Computed values

According to HSE06+D3(BJ), 2H-NbS₂ [#194] (remark: without LO-TO splitting) has a highest zone-center phonon frequency of 440 cm⁻¹. As measured, NbS2 (3-layer polytype, R3m) has a highest zone-centre phonon of 450 cm⁻¹ (Raman spectroscopy).
At the r2SCAN level, rhombohedral BaGa [#166] (remark: without LO-TO splitting) shows a highest zone-center phonon frequency of 208 cm⁻¹.
According to r2SCAN, orthorhombic VGa [#63] ((001) in-plane biaxial strain of +1.5%) (remark: without LO-TO splitting) has a highest zone-center phonon frequency of 310 cm⁻¹.
According to PET-OMAD-S (machine-learned potential), rhombohedral Pb₄CdSTe₄ [#166] (remark: without LO-TO splitting) has a highest zone-center phonon frequency of 177 cm⁻¹.
At the PET-OMat-S (machine-learned potential) level, tetragonal ZrNbSi₂As₂ [#99] (remark: without LO-TO splitting) shows a highest zone-center phonon frequency of 343 cm⁻¹.
According to PBEsol, tetragonal BaNi₂P₂ [#139] (remark: without LO-TO splitting) has a highest zone-center phonon frequency of 342 cm⁻¹.
According to PBEsol, monoclinic ordered MgTe₀.₇₅S₀.₂₅ [#8] (remark: without LO-TO splitting) has a highest zone-center phonon frequency of 308 cm⁻¹.
According to MACE-MPA-0 (machine-learned potential), tetragonal ordered Co₂Ge₀.₅Si₀.₅ [#123] (remark: without LO-TO splitting) has a highest zone-center phonon frequency of 368 cm⁻¹.
According to HSE06, rhombohedral MgCd₂ZnS₄ [#160] (remark: without LO-TO splitting) has a highest zone-center phonon frequency of 376 cm⁻¹.
According to GAM, In3GaN2As2 [Cm] (remark: without LO-TO splitting) has a highest zone-center phonon frequency of 466 cm⁻¹.
According to PET-OMat-S (machine-learned potential), tetragonal LaPtSi [#109] ((001) in-plane biaxial strain of -0.5%) (remark: without LO-TO splitting) has a highest zone-center phonon frequency of 316 cm⁻¹.
At the WC level, hexagonal NbCd₂ [#191] (remark: without LO-TO splitting) shows a highest zone-center phonon frequency of 187 cm⁻¹.